DFT results

NaInSn (P3112) was studied in r2SCAN, where its volume per atom equals 28 Å³ per atom. Within r2SCAN+rVV10, rubidium lithium bromide (RbLi3Br4) (Pmn2_1, No. 31) is found to have a volume per atom of 29 Å³ per atom. Ta5Ti2B4N5 (P-6m2, No. 187) was studied in r2SCAN, where its volume per atom equals 10 Å³ per atom. zirconium aluminum silicide (ZrAl2Si) (I4/mmm, No. 139) was studied in r2SCAN, where its volume per atom equals 17 Å³ per atom. Within r2SCAN, Cu4NaTeSe3 (P-6m2, No. 187) (nonmagnetic calculation) is found to have a volume per atom of 21 Å³ per atom. Within PBE, Fe2MgSiO6 (P-1, No. 2) is found to have a volume per atom of 11 Å³ per atom. When HfO2 (P21/c) is measured, the volume is 11.53 Å³/atom (diffraction). Within PBE0, HfO2 (P42/nmc) is found to have a volume per atom of 11 Å³ per atom. Within r2SCAN, lanthanum silver arsenide (LaAgAs2) (P2_1/m, No. 11) (nonmagnetic calculation) is found to have a volume per atom of 23 Å³ per atom. Ca2BC3N3 (R3m, No. 160) was studied in r2SCAN, where its volume per atom equals 17 Å³ per atom. Within r2SCAN, barium scandium osmium oxide (Ba2ScOsO6) (P4/mmm, No. 123) is found to have a volume per atom of 14 Å³ per atom. Li2Ge2Se5 (C2, No. 5) was studied in r2SCAN, where its volume per atom equals 26 Å³ per atom. Within r2SCAN, sodium yttrium selenide (NaYSe2) (C2/m, No. 12) is found to have a volume per atom of 25 Å³ per atom. the Sc-Mg-Sn compound ScMgSn (I4/mmm, No. 139) was studied in r2SCAN, where its volume per atom equals 23 Å³ per atom. CrNaBrCl2 (Cc, No. 9) was studied in r2SCAN+rVV10, where its volume per atom equals 23 Å³ per atom. the Lu-Pt compound Lu3Pt4 (R-3, No. 148) was studied in r2SCAN, where its volume per atom equals 19 Å³ per atom. Within r2SCAN+rVV10, CuFeCl6 (P2/m) is found to have a volume per atom of 22 Å³ per atom. When MgTe (P63mc) is measured, the volume is 33.00 Å³/atom (diffraction). Within HSEsol, wurtzite magnesium telluride is found to have a volume per atom of 33 Å³ per atom. Within r2SCAN, gold ruthenium fluoride (AuRuF6) (P-1, No. 2) is found to have a volume per atom of 14 Å³ per atom. Ba2RuCl6 (Fm-3m) was studied in PBE, where its volume per atom equals 25 Å³ per atom. Within r2SCAN, MoLaO4Br (Pc, No. 7) is found to have a volume per atom of 17 Å³ per atom. Within r2SCAN0, thallium calcium hafnium fluoride (TlCaHfF7) (Cmcm, No. 63) is found to have a volume per atom of 16 Å³ per atom. Within r2SCAN, W2Hf2SiH5 (P4/nmm, No. 129) is found to have a volume per atom of 10 Å³ per atom. the Zr-Ti-In compound Zr2TiIn (P4/mmm, No. 123) was studied in PBE, where its volume per atom equals 21 Å³ per atom. Within r2SCAN+rVV10, Rb2AgIrBr6 (Fm-3m) is found to have a volume per atom of 29 Å³ per atom.